Calculated properties

rev-vdW-DF2 predicts that γ-TiCu in P4/nmm has an atomic volume of 14.1 Å³/atom. Experimentally, it has a volume of 14.22 Å³/atom (diffraction).